Calculated properties

According to vdW-DF-C09, monoclinic MoTlOCl4 (C2) (biaxial ε∥ = +1.5%, (100) plane) has a cell volume per atom of 22 Å³/atom. According to OFR2, AlB2-type tungsten diboride (P6/mmm) has a cell volume per atom of 9 Å³/atom. In the lab, it shows a volume of 8.03 Å³/atom (diffraction). According to HSE12s, ThSiSe (I4/mmm) has a cell volume per atom of 23 Å³/atom. According to DFT (PBEsol), orthorhombic TaVAsP (Imm2) has a cell volume per atom of 15 Å³/atom. According to PET-OMat-S (machine-learned potential), LiMg2NS (P4/mmm) has a cell volume per atom of 14 Å³/atom. According to optPBE-vdW, monoclinic Pb7S2Se2Te3 (C2/m) has a cell volume per atom of 32 Å³/atom. According to HSEsol+SOC, hexagonal HfTiB4 (P6/mmm) ((2+2) SL) has a cell volume per atom of 9 Å³/atom. According to optB86b-vdW, MgPb3S3Se (R3m) has a cell volume per atom of 25 Å³/atom.